Simulation summary

PBE+D3(BJ) gives ScTaSe2Te2 [P3m1] (+2% uniaxial strain along [11-20]) a volume per atom of 24.9 Å^3/atom.
DFT-PBEsol predicts that rock-salt CsCl [#225] has a volume per atom of 40.9 Å^3/atom. In experiments on it, the volume is 43.24 Å³/atom (diffraction).
DFT-PBEsol predicts that SnSiO4 [#216] (at 1.5 GPa) has a volume per atom of 22.1 Å^3/atom.
DFT-PBE predicts that In3Cu5O4 [Cm] has a volume per atom of 16.6 Å^3/atom.
DFT-PBEsol predicts that beryllium mercury zinc telluride (BeHgZn2Te4) [#6] (+4.5% (001) biaxial strain) has a volume per atom of 29.5 Å^3/atom.
DFT-r2SCAN gives Co4Ni4Ge3Si5 [#6] a volume per atom of 12.2 Å^3/atom.
SevenNet-l3i5 (machine-learned potential) gives β-tin Si [I41/amd] a volume per atom of 15.3 Å^3/atom. Experimentally, Si (Fd-3m) has a volume of 20.02 Å³/atom (298 K, diffraction).
PBE+D3(BJ) gives CdI2-type HfS2 a volume per atom of 21.5 Å^3/atom.